AlInO3 [R3c, #161] was studied in WC, where its calculated band gap E_g equals 2.4 eV.

Within SCAN, diamond (C) is found to have a calculated band gap E_g of 4.6 eV. Measurements on C (Fd-3m) find a band gap of 5.5 eV (diamond).

Within PBE0@PBE, orthorhombic tridymite (O2Si) [C222_1, #20] (uniaxial strain ε = -1% along [100]) is found to have a calculated band gap E_g of 8.1 eV. In the lab, unstrained O2Si (amorphous, fused silica) shows a band gap of 8.7 eV.

ordered PbS0.5Se0.5 [P4/mmm, #123] (+3% strain along the [001] axis, no transverse cell relaxation) was studied in HSE06@PBE, where its calculated band gap E_g equals 0.5 eV. In experiments on unstrained PbS0.5Se0.5 (alloy, Fm-3m), the band gap is 0.33 eV (300 K).

AgInS2 [Fdd2, #43] was studied in HSE06@PBE, where its calculated band gap E_g equals 1.4 eV. In experiments on AgInS2 (tetragonal chalcopyrite, I-42d), the band gap is 1.87 eV.

CaO3Zr [P3m1, #156] ((0001) in-plane biaxial strain of +1%) was studied in GLLB-SC, where its calculated band gap E_g equals 6.5 eV.

Within HSE03, AgCl2Rb [P-3m1, #164] is found to have a calculated band gap E_g of 3.8 eV.

Within DFT-PBEsol, Hg6Sn2Se7Te [Pm] is found to have a calculated band gap E_g of 0.0 eV.

A sheet of WSeTe was studied in DFT-HSE06, where its calculated band gap E_g equals 1.8 eV.

Within HSE06@PBE, GeHfN8Si2Sn2 [Cm, #8] is found to have a calculated band gap E_g of 2.2 eV.

Within HSE06@PBE, ordered W0.5Mo0.5O3 [P4/mmm, #123] is found to have a calculated band gap E_g of 1.8 eV.

Within DFT-PBEsol, AlAs2B [R3m, #160] (uniaxial strain ε = +2.4% along [1-100]) is found to have a calculated band gap E_g of 0.4 eV.